DFT results

Task: estimate the r2SCAN+U result for ZnMoF6 (C2/m, monoclinic).
Answer: calculated minimum direct energy gap 1.87 eV

When KMnGa2(PO4)3·2H2O (C2/c) is measured, the volume is 11.63 Å³/atom (298 K, diffraction).
Task: estimate the r2SCAN+U result for KMnGa2(PO4)3·2H2O (C2/c, monoclinic).
Answer: average volume per atom 11.6 A^3/atom

Experimentally, C2H6CoO6 (P21/c) has a volume of 9.44 Å³/atom (100 K, diffraction).
Task: estimate the r2SCAN+U+rVV10 result for C2H6CoO6 (P2_1/c, monoclinic).
Answer: average volume per atom 9.2 A^3/atom

Task: estimate the r²SCAN result for Sr2CdUO6 (P2_1/c, monoclinic).
Answer: dNN(U–O) 2.08 angstrom, dNN(Cd–O) 2.30 angstrom and dNN(Sr–O) 2.50 angstrom

Q: What does r²SCAN give for Ni3Ir2Pt2 (C2/m, monoclinic)?
A: The magnitude of ms(Ni) with SOC is 0.88 Bohr magnetons, the magnitude of ms(Ir) with SOC is 0.40 Bohr magnetons, the magnitude of ms(Pt) with SOC is 0.27 Bohr magnetons and the net spin magnetic moment including spin–orbit interaction is 3.80 μB per formula unit.

Task: estimate the r2SCAN+U result for Mn(SO4)F (P-1, triclinic).
Answer: elastic constant C45 16.8 GPa, elastic constant C46 0.6 GPa and elastic constant C56 -8.2 GPa

Task: estimate the r²SCAN result for Bi2InO6 (P321, trigonal).
Answer: unscreened plasma energy of the conduction electrons 2.34 eV, minimum Drude plasma frequency over polarization directions 1.97 eV, lowest plasmon frequency 1.18 eV, transparency window width above the plasmon energy 0.23 eV, αs (opaque sample) 74 % and visible transmittance T_vis at a film thickness of 10 nm 72 %

Task: estimate the r2SCAN shifted to the HSE06 gap result for CaCF (C2/m, monoclinic).
Answer: refractive index extrapolated to infinite wavelength 1.76, clamped-ion dielectric permittivity ε(∞) 3.11, real part of the complex refractive index at 589 nm 1.80, birefringence Δn at long wavelengths 0.241, optical birefringence at 589 nm 0.275 and Abbe number 30

Q: What does r²SCAN give for Sr3In3Sn8 (Immm, orthorhombic)?
A: The N(EF) including spin-orbit coupling is 0.47 per eV per atom.

Q: What does r²SCAN give for titanite-type CaAlTaO5?
A: The distance to the convex hull is 7 meV/atom, the cohesive energy (E_coh) is 6.80 eV atom⁻¹, the density is 5.41 g/cm³ and the DFT+SOC formation energy is -3.317 eV atom⁻¹.

Task: estimate the r²SCAN result for Sc3Zr2Bi3 (P6_3/mcm, hexagonal).
Answer: bulk elastic modulus 83 GPa

Q: What does r²SCAN give for Hf11Ni4Zn9 (Cmmm, orthorhombic)?
A: The number of electrons in occupied 5d states per Hf atom is 3.4, the barycentre of the filled part of the Hf 5d band referenced to the Fermi energy is -2.24 eV, the number of electrons in occupied 3d states per Ni atom is 8.8, the barycentre of the filled part of the Ni 3d band referenced to the Fermi energy is -2.83 eV, the number of electrons in occupied 3d states per Zn atom is 9.9 and the barycentre of the filled part of the Zn 3d band referenced to the Fermi energy is -7.31 eV.

Q: What does r2SCAN+rVV10 give for La2YScSe6 (P2_1/c, monoclinic)?
A: The dNN(Sc–Se) is 2.67 angstrom, the dNN(Y–Se) is 2.80 angstrom and the dNN(La–Se) is 2.99 angstrom.

Q: What does r²SCAN give for Li3Cr2PuSe6 (C2/m, monoclinic)?
A: The electron density-of-states effective mass is 1.3 m0, the CB effective density of states at room temperature is 3.9e+19 per cm³, the energy offset of the next same-spin conduction band is 0.03 eV, the energy distance to the bottom of the conduction band of opposite spin is 0.80 eV, the hole effective mass mp* is 1.9 m0 and the effective hole mass for density of states calculations is 1.5 m0.

Task: estimate the r²SCAN result for Ti10GeSb6 (P-31m, trigonal).
Answer: bulk elastic modulus 123 GPa

Task: estimate the r²SCAN result for ordered Zr0.5Ti0.5As (P6_3mc, hexagonal).
Answer: dNN(Ti–As) 2.54 angstrom and dNN(Zr–As) 2.68 angstrom